Computed values

Calculations on Ba3Ti2O7 (I4/mmm) with r2SCAN yield an energy of formation of -3.4 eV per atom.
Calculations on TaNi2Cu (I-4m2) with LDA yield a volume of 12 Å³ per atom.
With PET-MAD-S 1.6 (machine-learned potential), we obtain for rhombohedral Na5NCl2 (R-3m) a volume of 21 Å³ per atom.
With DSH, we obtain for trigonal cesium zinc gallium fluoride (CsZnGaF6) (P312) a computed smallest direct gap of 11.98 eV.
Calculations on hexagonal MoNiAl intermetallic (P-6m2) with r2SCAN yield a density of states within about 0.2 eV of the Fermi level of 0.919 states/eV per atom, a mean Fermi velocity of 2.551 10⁵ m/s, a spin polarisation near the Fermi level of 38.69 % and a largest spin moment on one atom of 0.491 μB.
With GAM, we obtain for rhombohedral Zn3Sn intermetallic (R-3m) (remark: doubtful: it relaxed to a cell whose proportions differ from the given one's by over 8%) an energy of formation of 0.1 eV per atom.
With LDA, we obtain for B2 VRu (Pm-3m) an energy of formation of -0.2 eV per atom.
With PBEsol, we obtain for monoclinic ordered MgSe0.75Te0.25 (Cm) a static permittivity of 8.
With Stillinger-Weber (force field), we obtain for trigonal ordered Hg0.25Zn0.75Se (P3m1) (remark: without LO-TO splitting) a top optical phonon of 329 cm⁻¹.
Calculations on trigonal Zn3Se2Te (P3m1) with r2SCAN0 yield a computed smallest direct gap of 2.482 eV.
Calculations on Ta2Nb3TiC6 (P3m1) with SCAN yield a density of states within about 0.4 eV of the Fermi level of 0.323 states/eV per atom.
With PET-MAD-S 1.6 (machine-learned potential), we obtain for BaMgGaSn2 (I-4m2) a bulk modulus of 42 GPa.
Calculations on orthorhombic ordered Ge0.25Sn0.75O (Amm2) with r2SCAN (remark: doubtful: it includes the strain energy of another functional's geometry) yield an energy of formation of -1.3 eV per atom.
Calculations on Ga2SeS (R3m) (-1% uniaxial strain along [1-100]) with SevenNet-l3i5+D3(BJ) (machine-learned potential) yield a volume of 23 Å³ per atom.
With SCAN+rVV10, we obtain for rhombohedral magnesium bismuth zirconium oxide (MgBi2ZrO6) (R-3) an energy of formation of -2.3 eV per atom.
Calculations on YSc3Al2N6 (P2/m) with WC (remark: doubtful: the gap is so narrow that the bands may be inverted) yield a hole mass (harmonic mean over directions) of 0.295 m_e.
In the lab, Nd3InN (Pm-3m) shows a volume of 24.70 Å³/atom (diffraction). With HSE06, we obtain for cubic neodymium indium nitride (Nd3InN) (Pm-3m) (remark: doubtful: the cells may be in different spin or electronic states, so their differences needn't come from the stated change) a volume of 27 Å³ per atom.
Measurements on C2CuN2S2 (P-1) find an ordered moment of 0.3 μB (for Cu, at 1.4 K, by neutron diffraction, on a powder). With HSE06+D3(BJ), we obtain for monoclinic C2CuN2S2 (P21/c) a largest spin moment on one atom of 0.611 μB.
With r2SCAN, we obtain for orthorhombic HfV2Mo3 intermetallic (Cmmm) a density of states within about 0.2 eV of the Fermi level of 0.997 states/eV per atom, a Drude plasma energy (mean over directions) of 6.722 eV and a resistivity times mean free path, ρλ (mean over directions) of 6.311 10⁻¹⁶ Ω m².
Calculations on rhombohedral bismuth thallium fluoride (BiTlF6) (R-3) ((10-10)-plane biaxial strain: +2.4%) with PBEsol yield a volume of 20 Å³ per atom.
Calculations on tetragonal CaZrCo2 intermetallic (P4/mmm) (using the CaZrIr2 cell parameters) with LDA yield a density of states within about 0.2 eV of the Fermi level of 0.836 states/eV per atom and a largest spin moment on one atom of 0.000 μB.
With HSE06, we obtain for tetragonal gallium selenide (Ga2Se5) (I4/m) a computed band gap of 2.3 eV.
When unstrained CaO (Fm-3m) is measured, the volume is 13.92 Å³/atom (300 K, diffraction). Calculations on rock-salt CaO ((111)-plane biaxial strain: -0.8%) with r2SCAN yield a volume of 14 Å³ per atom.
Calculations on SrPbTeO6 (P312) with r2SCAN yield a computed smallest direct gap of 2.453 eV.
Calculations on rhombohedral RbBrF2 (R-3m) with SevenNet-l3i5 (machine-learned potential) (remark: doubtful: it relaxed to a cell whose proportions differ from the given one's by over 8%) yield a shear modulus (Hill average) of 2.36 GPa, a Young's modulus (Hill average) of 6.70 GPa, an elastic constant C11 of 22.03 GPa, an elastic constant C12 of 12.33 GPa, an elastic constant C13 of 10.95 GPa and an elastic constant C33 of 13.90 GPa.
With PBEsol, we obtain for tetragonal Si5C3Ge2 (I-4m2) a volume of 14 Å³ per atom.
Calculations on Nb3Te2 (I4/mmm) (-1% biaxial strain in the (001) plane) with LDA yield a computed band gap of 0.0 eV.
Calculations on RhCu2In (P4/mmm) (-1.2% uniaxial strain along [001]) with PBEsol yield a volume of 14 Å³ per atom.
With HSEsol, we obtain for L21 ZnNi2Ge a density of states within about 0.2 eV of the Fermi level of 0.320 states/eV per atom and a mean Fermi velocity of 9.536 10⁵ m/s.
Calculations on MgZn5S5Se (P3m1) with r2SCAN (remark: doubtful) yield a lattice thermal conductivity along the c axis at 300 K of 9.139 W/(m K).
With HSE06, we obtain for cubic CdFeCs2C6N6 (Fm-3m) a computed smallest direct gap of 5.874 eV.
With PBE0, we obtain for tetragonal CaNaBN2 (I-4m2) a volume of 18 Å³ per atom.